Simulation summary

rVV10 predicts that SbAsS2F2 (Pmn2_1) has a volume of 18 Å³ per atom. SCAN predicts that SbRh3 (Pm-3m) (+1.2% biaxial strain in the (001) plane) has a volume of 15 Å³ per atom. DFT-LDA gives GaKC2O6 (R-3) a volume of 11 Å³ per atom. mBEEF gives AlCuNiSc (F-43m) a volume of 14 Å³ per atom. GGA-PBEsol predicts that Ag2Cu2TiTe4 (I-42m) has a volume of 25 Å³ per atom. GGA-PBEsol gives YLu3O (Pm-3m) (0.5 GPa) a volume of 21 Å³ per atom. GGA-PBEsol predicts that Pb5SrTe6 (C2/m) (1.5 GPa) has a volume of 33 Å³ per atom. r²SCAN predicts that NdNaSe2 (R-3m) has a volume of 27 Å³ per atom. r²SCAN gives CoTiGe (P-62m) (+1.2% (0001) biaxial strain) (remark: doubtful) a volume of 14 Å³ per atom. HSEsol gives LuCr2Si2 (I4/mmm) a volume of 16 Å³ per atom. Measurements on BaZnGe (P63/mmc) find a volume of 27.68 Å³/atom (diffraction). GGA-PBEsol gives BaZnGe (P63/mmc) a volume of 27 Å³ per atom. HSE gives W2Ge3 (I4/mmm) a volume of 15 Å³ per atom. PET-MAD-S 1.6+D3(BJ) (machine-learned potential) gives SnCuY3S7 (P6_3) (+1% (0001) biaxial strain) a volume of 21 Å³ per atom. r²SCAN predicts that RuN2 (ruthenium dinitride) (Pnnm) has a volume of 9 Å³ per atom. Experimentally, InGaO3 (P63/mmc) has a volume of 11.42 Å³/atom (diffraction). HSE06+D3(BJ) gives InGaO3 (Cmc21) a volume of 12 Å³ per atom. r²SCAN-L predicts that Ag3CuScMg (R3m) has a volume of 18 Å³ per atom. r²SCANh predicts that Zn3HgCdS3Te2 (Cm) has a volume of 25 Å³ per atom. r²SCAN+SOC predicts that ZrAuCu4 (F-43m) has a volume of 14 Å³ per atom. GGA-PBEsol gives Ta2HfSi3C6 (P3m1) a volume of 12 Å³ per atom. GGA-PBEsol gives Mo2W8NbTa (Cm) (remark: doubtful: it relaxed to a cell whose proportions differ from the given one's by over 8%) a volume of 16 Å³ per atom. mBEEF predicts that HgZnAg8Sr2 (P-6m2) has a volume of 22 Å³ per atom. rev-vdW-DF2 predicts that PdLaGeP (P4/nmm) has a volume of 21 Å³ per atom. EAM (force field) gives MgAuAl4 (C2/m) a volume of 17 Å³ per atom. MACE-MPA-0 (machine-learned potential) gives ZnNi4Sb (C2/m) a volume of 13 Å³ per atom. PET-MAD-S 1.6+D3(BJ) (machine-learned potential) gives CH5NO2 (Pc) a volume of 8 Å³ per atom. GGA-PBEsol predicts that Ga2S2Te (Cc) has a volume of 25 Å³ per atom. r²SCAN gives In2Ga3As4Sb (Cm) a volume of 26 Å³ per atom. r²SCAN-L predicts that Mg4IrPdGe2 (P-6m2) has a volume of 18 Å³ per atom. r²SCAN predicts that Hf4PdAg (Cmmm) has a volume of 20 Å³ per atom. DFT-LDA gives Ga4NAs2P (R3m) a volume of 19 Å³ per atom. PET-OMAD-S (machine-learned potential) predicts that AlZn2Y4Cd (R-3m) has a volume of 23 Å³ per atom. PET-OMat-S (machine-learned potential) predicts that RbHS (rubidium hydrogen sulfide) (Cmc2_1) (3 GPa) has a volume of 22 Å³ per atom.